{"formula": "tetragonal TiSrO3", "sg": "I4/mcm", "xc": "PBEsol", "mean atomic volume [A^3/atom]": 11.8, "lab value": "volume 11.84 Å³/atom (diffraction)"}
{"formula": "triclinic C56H62Ge2", "sg": "P-1", "xc": "LDA", "orientationally averaged effective hole mass (harmonic average) [m0]": 0.851}
{"formula": "trigonal Pd2MoTi3", "sg": "P-3m1", "case": "under an applied pressure of 4 GPa", "xc": "PET-OMat-S (machine-learned potential)", "mean atomic volume [A^3/atom]": 15.4}
{"formula": "Ba4Zr3S10", "sg": "I4/mmm", "case": "-1.5% uniaxial strain along [110]", "xc": "PBE0", "theoretical E_gap [eV]": 1.85}
{"formula": "tetragonal SnNd2LaO", "sg": "P4/mmm", "xc": "SevenNet-0 (machine-learned potential)", "remark": "without LO-TO splitting", "highest Γ-point phonon frequency [cm⁻¹]": 184}
{"formula": "tetragonal SnCuAg2Se4", "sg": "I-4", "xc": "SevenNet-l3i5 (machine-learned potential)", "modulus of rigidity (Hill average) [GPa]": 11.61, "Young's modulus (Voigt–Reuss–Hill average) [GPa]": 32.33, "C11 [GPa]": 59.72, "C12 [GPa]": 47.42, "C13 [GPa]": 44.68, "C33 [GPa]": 56.41}
{"formula": "orthorhombic ordered Mg0.5Zn0.5GaAlO4", "sg": "Imm2", "case": "(001)-plane biaxial strain: -1%", "xc": "GW (G0W0 from r2SCAN)", "theoretical minimum direct energy gap [eV]": 6.205, "median of the energy distribution of optical transitions [eV]": 14.24}
{"formula": "triclinic Zr2HfS5Te", "sg": "P1", "case": "(001)-plane biaxial strain: -1%", "xc": "rev-vdW-DF2", "orientationally averaged effective hole mass (harmonic average) [m0]": 0.333, "ΔE vs. the undeformed cell [meV/atom]": 2.252, "average in-plane normal stress (+ tensile, − compressive) [GPa]": -1.427}
{"formula": "trigonal Sn6Pd4AuCo", "sg": "P-3m1", "xc": "LDA", "remark": "doubtful: it includes the strain energy of another functional's geometry", "ΔE_f [eV/atom]": -0.43}
{"formula": "ZrSb2O6F2", "sg": "P-3m1", "xc": "r2SCAN+D3(BJ)", "mass per unit volume [g/cm³]": 4.866, "lattice constant a [Å]": 6.111, "c lattice constant [Å]": 4.945}
{"formula": "HgMnSeTe", "sg": "P3m1", "xc": "SOGGA", "DOS within ~0.2 eV of E_F [states/eV per atom]": 0.201, "spin polarization P close to the Fermi level [%]": -58.60, "highest spin magnetic moment among all atomic sites [μ_B]": 4.321}
{"formula": "tetragonal CrMg4STe4", "sg": "I-4", "xc": "mBEEF", "highest spin magnetic moment among all atomic sites [μ_B]": 3.829}
{"formula": "PdNi7", "sg": "P-6m2", "xc": "EAM (force field)", "C44 [GPa]": 49.10, "ν_VRH": 0.318, "v_L (polycrystal) [km s⁻¹]": 5.152, "polycrystalline transverse sound velocity [km s⁻¹]": 2.660, "elastic Debye temperature θ_D [K]": 392.1}
{"formula": "SnPtTe4", "sg": "C2/m", "xc": "MS2", "DOS within ~0.2 eV of E_F [states/eV per atom]": 0.159}
{"formula": "monoclinic ordered Cs2Mg0.5Cd0.5Si", "sg": "C2/m", "xc": "r2SCAN+rVV10", "remark": "doubtful: it includes the strain energy of another functional's geometry", "ΔE_f [eV/atom]": -0.06}
{"formula": "InAlNSb", "sg": "P3m1", "xc": "BEEF-vdW", "remark": "doubtful", "average Fermi velocity [10⁵ m/s]": 3.985}